{"compound": "FeNiSb6", "space_group": "C2/m", "method": "r²SCAN", "atomic volume [A^3/atom]": 23.5}
{"compound": "MgGa3Te4", "space_group": "P-3m1", "method": "r²SCAN", "atomic volume [A^3/atom]": 30.1}
{"compound": "Ca2Ir2Al", "space_group": "C2/c", "method": "r²SCAN", "atomic volume [A^3/atom]": 20.8}
{"compound": "ferrous niobate", "space_group": "Pbcn", "method": "r²SCAN", "atomic volume [A^3/atom]": 11.4, "experiment": "volume = 11.47 Å³/atom (diffraction)"}
{"compound": "CoNiSi2", "space_group": "R3", "method": "r²SCAN", "atomic volume [A^3/atom]": 10.8}
{"compound": "KBa4GaAs2Te3", "space_group": "P21/c", "method": "r2SCAN+rVV10", "atomic volume [A^3/atom]": 38.7}
{"compound": "ThGe", "space_group": "Fm-3m", "method": "r²SCAN", "atomic volume [A^3/atom]": 28.3, "experiment": "volume = 27.45 Å³/atom (diffraction)"}
{"compound": "ScPt7", "space_group": "I4/mmm", "method": "r²SCAN", "atomic volume [A^3/atom]": 15.6}